According to SevenNet-l3i5 (machine-learned potential), PtMg7 in Fm-3m (remark: without LO-TO splitting) has a top optical phonon of 279 cm⁻¹.
At the DFT (PBEsol) level, ordered CaAgBiSe1.5S1.5 in Pm (in the unit cell of Sr2Ag2Bi2Se3S3) shows a mean electron mass of 0.28 electron masses.
According to DFT (r2SCAN), hexagonal close-packed nickel has a density of states within about 0.2 eV of the Fermi level of 1.513 states/eV per atom, a mean Fermi velocity of 2.743 10⁵ m/s, a spin polarisation near the Fermi level of -80.66 % and a largest spin moment on one atom of 0.721 μB. Measurements on Ni (Fm-3m) find an ordered moment of 0.6 μB (for Ni, reduced to saturation at 0 K).
According to SOGGA11, Sr2Pt6Sn in C2/m (on the lattice of Sr2Ni6Sn) has a density of states within about 0.2 eV of the Fermi level of 0.363 states/eV per atom.